DFT results

| Compound | Symmetry | Case | expt. | Method | Remark | Result |
|---|---|---|---|---|---|---|
| Ag6GaSb | Pmm2 | - | - | r2SCAN | - | lattice constant a 4.729 Å; lattice constant b 6.082 Å; lattice constant c 5.071 Å; density 9.549 g/cm³; mean distance to the nearest neighbour 2.882 Å; shortest distance from Ag to its first shell of neighbours 2.856 Å |
| BaPbF6 | R-3m | - | volume 15.08 Å³/atom (diffraction) | SevenNet-0 (machine-learned potential) | - | volume 17 Å³/atom |
| Ni2Cu3Al3 | C2/m | (010) in-plane biaxial strain of -1.5% | - | PBEsol | - | volume 12 Å³/atom |
| manganese monotelluride (MnTe) | P6_3/mmc | - | band gap 1.3 eV (roughly, an indirect gap, at liquid-helium temperature, on a bulk sample) | RPBE | - | calculated band gap 0.0 eV |
| TaMo3 | Cmmm | - | - | SevenNet-l3i5 (machine-learned potential) | - | volume 16 Å³/atom |
| NbTiV2Si4 | Pmmm | (010) in-plane biaxial strain of +1% | - | PBEsol | doubtful | energy relative to the unstrained cell 2.776 meV/atom |
| strontium digallide (SrGa2) | P6/mmm | uniaxial [1-100] strain of -0.8% | - | PET-OMAD-S (machine-learned potential) | without LO-TO splitting | top optical phonon 228 cm-1 |
| AlB3N4 | P-6m2 | external pressure of 6 GPa | - | GW (G0W0@PBEsol) | - | calculated band gap 3.5 eV |
| fcc metallic silver | - | - | bulk modulus 100 GPa (fcc, commercial purity) | optB88-vdW | - | bulk modulus 103 GPa |
| WMo3Te8 | Pm | uniaxial [010] strain of +0.5% | - | PBE+D3(BJ) | - | lattice constant a 6.306 Å; lattice constant b 3.494 Å; lattice constant c 13.32 Å; density 8.463 g/cm³; mean distance to the nearest neighbour 2.734 Å; shortest distance from Mo to its first shell of neighbours 2.700 Å |
| Ge3Si7 | R3m | +2% biaxial strain in the (0001) plane | - | PBEsol | - | energy relative to the unstrained cell 10.24 meV/atom; mean in-plane stress, positive in tension 3.804 GPa |
| Cd4SSe2Te | P3m1 | - | - | PET-OMat-S (machine-learned potential) | - | shear modulus (Hill average) 15.49 GPa; Young's modulus (Hill average) 41.52 GPa; elastic constant C11 64.54 GPa; elastic constant C12 34.66 GPa; elastic constant C13 29.31 GPa; elastic constant C33 73.67 GPa |